Q: What does r2SCAN meta-GGA give for the (041) surface of WMo2B2 (space group Cmmm)?
A: The surface formation energy is 3.0 J/m^2.

Task: estimate the r²SCAN+rVV10 result for SnAs2O5 (space group C2/c, monoclinic).
Answer: theoretical density 5.61 g/cm3 and cohesive energy per atom 4.42 eV/atom

Q: What does r²SCAN+rVV10 give for VSb2Se7 (space group P-1, triclinic)?
A: The theoretical energy band gap is 0.3 eV.

Q: What does r2SCAN meta-GGA give for TiMn2 (space group Fd-3m, cubic) (no spin)?
A: The formation enthalpy is 0.0 eV/atom.
In experiments on TiMn2 (P63/mmc), the formation enthalpy is -87 kJ/mol (give or take 0.023, at 298 K, by drop calorimetry).